Computed values

PdNiGe2 [P21/m], -3.6% uniaxial deformation along [001] by DFT-r2SCAN => longest Pd–X distance (X = first-shell neighbor) 2.902 Å, strain averaged over the two transverse directions 1.337 %
Mn2Co4SiGe [P4/mmm] by optB88-vdW => magnetization M 1.25 μ_B/atom
Ag2SiTe3 [Imm2] by DFT-r2SCAN => atomic volume 30.5 A^3/atom
Rb2NaNiF6 [Fm-3m] by DFT-PBEsol => electronic DOS in a window of about ±0.2 eV centered on the Fermi energy 0.479 states/eV per atom, spin polarization P close to the Fermi level 100 %, maximum site-projected spin moment 0.772 μ_B
RaSrCaFeS6 [F-43m], magnetic ordering: ferromagnetic by DFT-r2SCAN => calculated E_g 0.00 eV
MoN [P63/mmc], +2.4% uniaxial deformation along [1-100] by DFT-HSE06 => calculated E_g 0.00 eV [observed: unstrained MoN (P63mc): band gap = 0 eV (a metal, no gap)]
Sc3Zn [Pm-3m] by DFT-r2SCAN => heat of formation -0.12 eV atom⁻¹
V3Ru2 [P4/mmm] by SevenNet-0 (machine-learned potential) => heat of formation -0.27 eV atom⁻¹
NbCo6Ti5 [Cmmm] by DFT-PBEsol => spin polarization P close to the Fermi level 9.88 %, maximum site-projected spin moment 0.843 μ_B
TiHf2TaO8 [C222] by DFT-r2SCAN (remark: not the ground state) => atomic volume 13.3 A^3/atom
ZnScPdNi [F-43m] by DFT-HSE06 => heat of formation -0.65 eV atom⁻¹
NbCu2 [Immm] by DFT-HSE06 => heat of formation 0.16 eV atom⁻¹
CoNi12Au3 [P4/mmm] by PET-OMat-S (machine-learned potential) => bulk elastic modulus 188 GPa
La2Pt3Ag3 [Amm2], on the lattice of La2Pt3Hg3 by optB88-vdW => calculated E_g 0.00 eV
Cu3AgCd2Si2Se8 [C2] by DFT-HSE06 => density 5.356 g/cc, mean nearest-neighbour (NN) spacing 2.388 Å, unit-cell edge length a 8.184 Å, cell parameter along the b axis 11.21 Å, length of lattice vector c 8.188 Å, lattice parameter β (conventional cell) 90.03 degrees
cubic CsPbBr3 [Pm-3m], +0.5% uniaxial strain along [110] by DFT-r2SCAN => electron band mass 0.23 m0
TaF5 [P4/n] by optB88-vdW => electron band mass 2.41 m0
BaAg2SnSe4 [I-42m] by DFT-PBEsol => electronic DOS in a window of about ±0.2 eV centered on the Fermi energy 0.034 states/eV per atom
antifluorite Mg2Ge [Fm-3m], (111) plane strained biaxially by +2% by SCAN => elastic strain energy 6.326 meV/atom, average of the two in-plane principal stresses (tension taken as positive) 2.426 GPa
MgHg2Zn2Te5 [R3m], R3m ordering, 43% unlike pairs by DFT-r2SCAN => unit-cell edge length a 4.499 Å, length of lattice vector c 55.31 Å, density 6.136 g/cc, mean nearest-neighbour (NN) spacing 2.722 Å
Sb6S2Se2Te5 [C2/m] by TM (remark: doubtful: it includes the strain energy of another functional's geometry) => heat of formation -0.19 eV atom⁻¹
Ce2Se2BrCl [P-4m2], uniaxial ε_[001] = +2%, ε_⊥ = 0 by DFT-PBEsol => magnetization M 0.33 μ_B/atom
Au2AgCo2Zn2 [C2/m] by DFT-HSE06 (remark: doubtful: it relaxed to a cell whose proportions differ from the given one's by over 8%) => heat of formation -0.13 eV atom⁻¹
Li3ClI2 [Imm2] by DFT-PBEsol => heat of formation -1.52 eV atom⁻¹